MnP-type palladium monogermanide by DFT (PBEsol) => density of states within about 0.4 eV of the Fermi energy 0.270 states/eV per atom
hexagonal Hf4Os2Al3In3 (P-6m2, #187), periodic 1/1 multilayer by HISS => density of states within about 0.4 eV of the Fermi energy 0.457 states/eV per atom
orthorhombic Fe2CoNi2Ir7 (Cmmm, #65), periodic 1/1 multilayer by DFT (PBEsol) => ρ_calc 17.80 g/cm^3, mean distance to the closest neighbouring atom 2.548 Å, lattice constant a 5.267 Å, length of lattice vector b 15.61 Å, lattice parameter c 3.707 Å, average distance d_avg from Fe to the 12 nearest atoms 2.599 Å
cubic HfFeZn4 (F-43m, #216) by DFT (PBEsol) => hole effective mass (harmonic mean over directions) 0.341 mₑ, Hill shear modulus 80.21 GPa, modulus of elasticity (Hill average) 203.7 GPa, C11 260.5 GPa, C12 90.78 GPa, C44 77.25 GPa
gamma-titanium aluminide by BEEF-vdW => density of states within about 0.4 eV of the Fermi energy 0.916 states/eV per atom, Hill shear modulus 70.32 GPa, modulus of elasticity (Hill average) 175.3 GPa, C11 201.5 GPa, C12 58.87 GPa, C13 86.88 GPa [experimental value: TiAl (γ, P4/mmm): shear modulus 75.7 GPa (298 K), Young's modulus 175 GPa]
TiRhNi4 (F-43m) by DFT (r2SCAN) => bulk modulus B 229 GPa
monoclinic CaLaCuSe3 (P2_1/m, #11) by hybrid DFT (HSE06) => ρ_calc 5.077 g/cm^3, mean distance to the closest neighbouring atom 2.750 Å, lattice constant a 8.584 Å, length of lattice vector b 4.100 Å, lattice parameter c 9.048 Å, conventional unit-cell parameter β 100.0 deg
VAgAu (Cm), 1 + 1 superlattice by DFT (PBEsol) => density of states within about 0.4 eV of the Fermi energy 0.688 states/eV per atom
rhombohedral CdSbP (R3m, #160) by DFT-LDA => mean atomic volume 22.4 Å³/atom
hexagonal Mn2Co2SiGe (P-6m2, #187), periodic 1/1 multilayer by DFT (PBEsol) => bulk modulus B 206 GPa
trigonal TiMoCN (P-3m1, #164) by DFT (PBEsol) => ρ_calc 7.028 g/cm^3, mean distance to the closest neighbouring atom 2.163 Å, lattice constant a 2.891 Å, lattice parameter c 11.09 Å, average distance d_avg from Ti to the 6 nearest atoms 2.173 Å
monoclinic Cu2AlInBr8 (C2, #5), periodic 1/1 multilayer by PET-OMAD-S (machine-learned potential) => ΔE_f -0.84 eV per atom
tetragonal molybdenum monoarsenide (MoAs) (I4_1md, #109) by LAK => theoretical band gap E_g 0.00 eV
Te2Se, sheet, two layers, parallel, Te over Te by r2SCAN+D3(BJ) (remark: doubtful: a label or description may not fit the structure that was computed) => interlayer binding energy E_b of the two sheets 0.345 J m⁻²
cubic ScAgCuGa (F-43m, #216) by hybrid DFT (HSE06) => mean atomic volume 16.4 Å³/atom
hexagonal Zr3Sn (P6_3/mmc, #194) by r2SCAN-L (remark: doubtful: it includes the strain energy of another functional's geometry) => ΔE_f -0.35 eV per atom
rhombohedral Ta4Nb2Mo3W3 (R-3m, #166), periodic 1/1 multilayer by DFT (r2SCAN) => mean atomic volume 17.5 Å³/atom
rhombohedral TaCoNiAl (R-3m, #166), periodic 2/2 multilayer by DFT (r2SCAN) => ρ_calc 10.32 g/cm^3, mean distance to the closest neighbouring atom 2.550 Å, lattice constant a 4.191 Å, lattice parameter c 20.66 Å, average distance d_avg from Co to the 8 nearest atoms 2.572 Å, average distance d_avg from Ni to the 8 nearest atoms 2.571 Å
chalcopyrite MgSiAs2 (I-42d) by RS-DDH => theoretical band gap E_g 1.82 eV [experimental value: band gap 1.83 eV]
tetragonal Ba2TaNbO6 (P4/mmm, #123), periodic 1/1 multilayer by DFT (r2SCAN) => ΔE_f -3.18 eV per atom
orthorhombic MnCoGe by DFT-LDA => magnetic moment 1.18 μB/atom [experimental value: saturation moment per atom 1.387 μB (polycrystal, 5 K, SQUID magnetometry)]
La4Au3Ga (Pmm2) by PET-OMat-S (machine-learned potential) => mean atomic volume 28.0 Å³/atom
CoSe, sheet, two layers, turned 180°, Se over Se by hybrid DFT (HSE06) => density of states within about 0.2 eV of the Fermi energy 0.593 states/eV per atom
tetragonal Co4Mn2GaSi (P4/nmm, #129), periodic 2/2 multilayer by DFT (PBEsol) => mean atomic volume 10.9 Å³/atom
tetragonal SnPbTe2 (P4/nmm, #129), periodic 2/2 multilayer by DFT (PBEsol) => mean atomic volume 32.3 Å³/atom
rhombohedral Mo4C3 (R-3m, #166) by DFT (r2SCAN) => theoretical band gap E_g 0.00 eV
Hf2Ti2In2AlGa (Pmm2), 2 + 2 superlattice by PET-OMat-S (machine-learned potential) => ΔE_f -0.28 eV per atom
In2GaAlSb2As2 (Cm), 4 + 4 superlattice by PET-OMAD-S (machine-learned potential) => ΔE_f -0.15 eV per atom
triclinic Ag2AlFeCl6I2 (P1, #1), periodic 1/1 multilayer by hybrid DFT (HSE06) (remark: doubtful: it relaxed to a cell whose proportions differ from the given one's by over 8%) => largest local magnetic moment (spin contribution) 3.965 Bohr magnetons
tetragonal SrCaTi2O6 (P4/mmm, #123), periodic 1/1 multilayer by HSE06+BSE => optical reflectance for 589 nm light 18.35 %, real part of the complex refractive index at 589 nm 2.498
monoclinic BaSrMg2O8 (C2, #5), periodic 2/2 multilayer by hybrid DFT (HSE06) => mean atomic volume 12.9 Å³/atom
tetragonal MnCoZn2 (P4/mmm, #123) by DFT (r2SCAN) => magnetic moment 1.27 μB/atom